| Formula | Symmetry | Case | Method | Remark | Result | experimental value |
|---|---|---|---|---|---|---|
| Sb2InSn | P4/mmm | -2% biaxial strain in the (001) plane | DFT-r2SCAN | - | volume per atom 28 A^3/atom | - |
| Ta5WSi8 | Amm2 | - | DFT-PBEsol | - | enthalpy of formation -0.4 eV/atom | - |
| hafnium zirconate | I41/a | - | DFT-PBEsol | - | εs 56 | Hf0.5Zr0.5O2 (ferroelectric orthorhombic, Pca21): static permittivity 40 (film, 10 nm, C-V measurement) |
| Ti4MoCN2 | P-6m2 | - | GFN1-xTB (tight binding) | - | lowest q = 0 optical phonon frequency ν_opt (minus sign if imaginary) 78.14 cm⁻¹ | - |
| In7NP6 | R3m | - | PET-OMat-S (machine-learned potential) | - | enthalpy of formation -0.1 eV/atom | - |
| Hg3ZnTe4 | Pc | - | MACE-MPA-0 (machine-learned potential) | - | bulk modulus B 36 GPa | - |
| C2H7ClN4O4Te | P-1 | - | optPBE-vdW | - | volume per atom 12 A^3/atom | - |
| Fe2CrCSn | P4/mmm | - | DFT-HSE06 | - | near-Fermi-level density of states (DOS, window half-width ≈ 0.2 eV) 0.261 states/eV per atom; spin polarization near the Fermi level 16.29 %; largest local magnetic moment (spin contribution) 2.336 Bohr magnetons | - |
| CaCd5As4 | P-3m1 | cell parameters taken from CaMg5As4 | DFT-r2SCAN | - | near-Fermi-level density of states (DOS, window half-width ≈ 0.2 eV) 0.072 states/eV per atom | - |
| MgNi2B2 | I4/mmm | - | DFT-r2SCAN | - | lowest q = 0 optical phonon frequency ν_opt (minus sign if imaginary) 220.3 cm⁻¹ | - |
| CoPd5 | P-6m2 | +1.6% biaxial strain in the (0001) plane | DFT-PBEsol | doubtful | magnetocrystalline anisotropy energy E_MCA (positive favors an easy axis) 0.093 meV atom⁻¹; magnetocrystalline anisotropy energy density (positive for an easy axis) 1.040 MJ/m³; M_orb for the most magnetic atomic species 0.114 Bohr magnetons | - |
| K2PdS2 | Cmc21 | - | DFT-PBEsol | - | enthalpy of formation -0.9 eV/atom | - |
| CsK2RhO2 | I4/mmm | +2% biaxial strain in the (001) plane | DFT-PBEsol | - | largest local magnetic moment (spin contribution) 1.298 Bohr magnetons; E_strain 2.568 meV atom⁻¹; mean in-plane stress (negative in compression) 0.935 GPa | - |
| Ba2Zn2PBiO | Cm | - | DFT-r2SCAN | - | hole conductivity effective mass (directional harmonic mean) 0.214 m₀ | - |
| cadmium tin diarsenide | Ama2 | (001) plane strained biaxially by +0.75% | DFT-PBEsol | - | near-Fermi-level density of states (DOS, window half-width ≈ 0.4 eV) 0.141 states/eV per atom; E_strain 0.533 meV atom⁻¹; mean in-plane stress (negative in compression) 0.429 GPa | - |
| CdAl2O4 | P21/m | +1% biaxial strain in the (001) plane | DFT-PBEsol | - | hole conductivity effective mass (directional harmonic mean) 2.011 m₀; E_strain 0.464 meV atom⁻¹; mean in-plane stress (negative in compression) 1.591 GPa | - |
| MgZn3Hg2S6 | P1 | - | DFT-r2SCAN | - | effective mass of electrons 0.18 m₀ | - |
| SrLa2Te2F4 | I4/mmm | - | DFT-PBEsol | doubtful | orientationally averaged electronic relative permittivity εr,∞ 6.919; direction-averaged n(0) 2.630 | - |
| tetragonal ZnV2O4 | - | (100) plane strained biaxially by +3% | DFT-r2SCAN | - | near-Fermi-level density of states (DOS, window half-width ≈ 0.4 eV) 0.418 states/eV per atom; largest local magnetic moment (spin contribution) 1.776 Bohr magnetons | unstrained ZnV2O4 (I41/amd): ordered moment 0.65 μB (for V, 1.8 K, neutron powder diffraction) |
| CrCo6Sn | P4/mmm | - | DFT-PBEsol | doubtful | volume per atom 11 A^3/atom | - |
| Ta2As2P | Cm | - | HSE12 | - | computed band-gap energy 0.0 eV | - |
| Na2ZnCdAs2 | P-4m2 | - | PET-OMat-S (machine-learned potential) | - | elastic constant C44 12.75 GPa; ν (Hill average) 0.300; longitudinal acoustic velocity (polycrystalline average) 3.354 km s⁻¹; transverse acoustic velocity vT in polycrystalline form 1.792 km s⁻¹; Debye temperature from elastic constants 210.1 K | - |
| GeBi2Se2Te2 | R-3m | at 6 GPa | DFT-PBEsol | doubtful | near-Fermi-level density of states (DOS, window half-width ≈ 0.2 eV) 0.389 states/eV per atom | - |
| HfNi3 | Pmmn | - | DFT-HSE06 | - | Debye temperature from elastic constants 368.4 K | - |